Calculated properties

1. AuKSe2O8 (P-1), in the unit cell of RbAuSe2O8: DFT (r2SCAN) calculated smallest direct gap 2.493 eV
2. RuAl2 intermetallic (Fddd), -0.5% biaxial strain parallel to (100): DFT-PBEsol (remark: doubtful: the gap is so narrow that the bands may be crossed or inverted) calculated smallest direct gap 1.232 eV
3. indium aluminum nitride In3Al2N5 (R3m): hybrid DFT (HSE06) calculated smallest direct gap 1.338 eV; vs lab value: Al0.40In0.60N (alloy, P63mc): optical gap = 2.3 eV (film, 298 K, apparent gap, high residual carrier concentration, optical transmittance)
4. Pb3S2Se (C2/c), under biaxial strain of -2.4% in the (001) plane, other dimensions fixed: hybrid DFT (HSE06) calculated smallest direct gap 0.641 eV, total energy per atom referenced to zero strain 12.81 meV/atom, direction-averaged in-plane stress σ_ip (positive for tension) -3.268 GPa
5. barium yttrium silver sulfide Ba2YAg5S6 (C2/m), under biaxial strain of +1% in the (010) plane, other dimensions fixed: GAM calculated smallest direct gap 1.796 eV
6. zinc aluminum hafnium oxide ZnAl2HfO6 (R3): QSGW calculated smallest direct gap 7.539 eV
7. yttrium rhodium fluoride YRhF6 (R-3): rev-vdW-DF2 (remark: doubtful: it relaxed to a cell whose proportions differ from the given one's by over 8%) calculated smallest direct gap 1.959 eV
8. tin iodide SnI2 (R-3m), in the unit cell of PbI2: LDA (VWN) calculated smallest direct gap 1.682 eV; vs lab value: SnI2 (layered 2H-PbI2 type (1T) monolayer, P-3m1): band gap = 2.9 eV (monolayer, film, scanning tunnelling spectroscopy)
9. Ga2PAs (P3m1), +2.25% [11-20]/[1-100] shear strain: DFT (r2SCAN) calculated smallest direct gap 1.115 eV; vs lab value: GaP0.5As0.5 (alloy, F-43m): smallest direct gap = 2.04 eV (polycrystal, 1e+17 carriers per cm³, 300 K, electroreflectance)
10. LuCsSSe (R3m): DD-RSH-CAM calculated smallest direct gap 3.740 eV
11. cadmium silver titanium sulfide CdAg2TiS4 (I-4): DFT (r2SCAN) calculated smallest direct gap 1.755 eV
12. CaB2SiO6 (R-3): hybrid DFT (HSE06) calculated smallest direct gap 7.959 eV
13. CdBeGeS3O (P1): DD-RSH-CAM calculated smallest direct gap 3.714 eV
14. cadmium mercury sulfide CdHgS2 (I-42d): hybrid DFT (HSE06) calculated smallest direct gap 1.233 eV
15. Ag2YBiTe4 (P2/m), on the lattice of Na2YBiTe4: GW (G₀W₀@r²SCAN) calculated smallest direct gap 1.121 eV
16. B3PAsSb (P3m1): DFT (LDA) calculated smallest direct gap 1.520 eV
17. lead selenide PbSe2 (Pa-3): GLLB-SC calculated smallest direct gap 1.294 eV
18. BeLiVO4 (I-4): HISS+SOC calculated smallest direct gap 6.130 eV
19. lithium oxide Li2O (P42/mnm), -2.4% biaxial strain parallel to (110): hybrid DFT (HSE06) calculated smallest direct gap 5.099 eV
20. Ca2AsF (Pmmn), on the lattice of Ca2PF: DFT-PBEsol calculated smallest direct gap 0.790 eV
21. lutetium indium niobium oxide LuInNb2O8 (Cm): DFT (r2SCAN) calculated smallest direct gap 4.289 eV
22. ZrOHI (R-3m), at p = 8 GPa: HSE06+D3(BJ) calculated smallest direct gap 3.232 eV
23. zirconium titanium hafnium oxide ZrTiHf2O8 (Immm): DFT (LDA) calculated smallest direct gap 2.742 eV
24. Ag4S3O3 (P1), under biaxial strain of +2% in the (100) plane, other dimensions fixed: DFT (r2SCAN) calculated smallest direct gap 0.289 eV
25. Li2GeMoN4 (I-4), +1% biaxial strain parallel to (001): TASK calculated smallest direct gap 2.405 eV
26. zirconium tin selenide ZrSn2Se6 (R-3): sX-LDA calculated smallest direct gap 0.841 eV
27. lithium oxide LiO (P-62m), under uniaxial strain of +2% in the [1-100] direction: PBEsol0 calculated smallest direct gap 5.767 eV; vs lab value: unstrained LiO (P63/mmc): optical gap = 3.0 eV (powder, 295 K, UV/Vis diffuse reflectance)
28. AlGaBAs3 (P3m1), under biaxial strain of +3% in the (0001) plane, other dimensions fixed: hybrid DFT (HSE06) calculated smallest direct gap 0.756 eV
29. SrLa2Se2F4 (I4/mmm): evGW0@PBEsol calculated smallest direct gap 3.235 eV
30. Cs2LaAgI6 (P-3m1): hybrid DFT (HSE06) calculated smallest direct gap 3.672 eV, harmonic average of the effective mass of holes over crystal directions 1.282 mₑ, stiffness matrix element C11 16.31 GPa, stiffness matrix element C12 6.56 GPa, stiffness matrix element C13 4.22 GPa, stiffness matrix element C33 19.62 GPa
31. lutetium sulfide Lu2S3 (C2/c): hybrid DFT (HSE06) calculated smallest direct gap 2.708 eV
32. NbTlOBr4 (C2), at p = 4 GPa: hybrid DFT (HSE06) calculated smallest direct gap 1.791 eV